DFT results

Q: What does DFT (LDA) give for B11 CuTi (P = 3 GPa)?
A: The volume is 13 Å³/atom.
Measurements on CuTi (P4/nmm) at ambient pressure find a volume of 14.22 Å³/atom (diffraction).

Q: What does DFT (PBEsol) give for rhombohedral potassium niobate (space group R3m)?
A: The volume is 13 Å³/atom.
Measurements on KNbO3 (P4mm) find a volume of 12.98 Å³/atom (diffraction).

Task: estimate the DFT (LDA) result for orthorhombic TiSi2O6 (space group C222).
Answer: volume 15 Å³/atom

Q: What does GFN1-xTB (tight binding) give for Ti5CN4 (space group I4/m)?
A: The volume is 9 Å³/atom.

Q: What does PET-MAD-S 1.6 (machine-learned potential) give for tetragonal Cu2Zn (space group I4/mmm) ((001) plane strained biaxially by +1%)?
A: The volume is 12 Å³/atom.

Task: estimate the MACE-MPA-0 (machine-learned potential) result for WTi3O8 (space group Cmmm).
Answer: volume 11 Å³/atom

Q: What does MACE-MPA-0 (machine-learned potential) give for Bi4O4SeTe (space group C2/m) (-1.5% uniaxial strain along [001])?
A: The volume is 20 Å³/atom.

Q: What does CHGNet 0.3.0 (machine-learned potential) give for ZrTiO4 (space group I-4m2) (-3% uniaxial strain along [001])?
A: The volume is 13 Å³/atom.

Task: estimate the SevenNet-0 (machine-learned potential) result for MoAl12 (space group Im-3).
Answer: volume 17 Å³/atom

Task: estimate the DFT (LDA) result for monoclinic Ta2NiP3F3 (space group Cm).
Answer: volume 15 Å³/atom

Task: estimate the PET-OMAD-S+D3(BJ) (machine-learned potential) result for monoclinic SnSi3CGe3 (space group Cm) ([100] axis strained uniaxially by +1%).
Answer: volume 19 Å³/atom

Q: What does vdW-DF-cx give for rhombohedral Pb2TeS (space group R-3m)?
A: The volume is 30 Å³/atom.

Q: What does DFT (PBE) give for monoclinic ZrSi2N4 (space group Pm)?
A: The volume is 12 Å³/atom.

Task: estimate the DFT (PBE) result for HgZnS2 (space group P3m1).
Answer: volume 24 Å³/atom

Q: What does SCAN give for Sr2PbZrO6 (space group Fm-3m) (at 7.5 GPa)?
A: The volume is 14 Å³/atom.

Task: estimate the PET-OMat-S (machine-learned potential) result for tetragonal Cd6HfCa (space group P4/mmm).
Answer: volume 23 Å³/atom